At the DFT (r2SCAN) level, BaAu₂AgGa intermetallic (I4̄m2) shows a lattice constant a of 4.509 Å and a lattice constant c of 11.75 Å.

According to rVV10, Bi substituting for Te (site 3 of 8) in HfZr2PtTe8 (P3m1) (1 in 32) (remark: doubtful) has a density of states within about 0.4 eV of the Fermi level of 0.325 states/eV per atom.

At the DFT (LDA) level, As substituting for Se in ZrPtS2Se2 (P-3m1) (1 in 8) (remark: doubtful: it includes the strain energy of another functional's geometry) shows a substitution energy of 0.83 eV.

According to HSE12s, the (010) surface plane of lithium zirconate (Li₂ZrO₃) (Cmmm) (thickness t = 19.0 Å) has an electron affinity of 1.75 eV.

According to DD-RSH-CAM, the zinc tungsten nitride Zn₃WN₄ (I4̄2m) has a calculated widest gap near the Fermi level of 3.824 eV and a calculated gap between filled and empty levels of 3.824 eV. Experimentally, Zn3WN4 (Pmn21) has a band gap of 4.0 eV (powder, diffuse reflectance).

According to DFT-PBEsol, a gold-for-rhodium substitution in niobium rhodium arsenide NbRhAs₂ (Pnma) (1 out of 8) has a substitution energy of 1.22 eV.

According to BLYP, the (110) surface of LaNiBi (F-43m) (9.4 Å film) has an ionization potential of 3.06 eV.

According to r2SCANh, Bi substituting for S (site 1 of 2) in SnHgS2 (P3m1) (1 in 18) (remark: doubtful) has a net spin moment of the cell of 1 μB.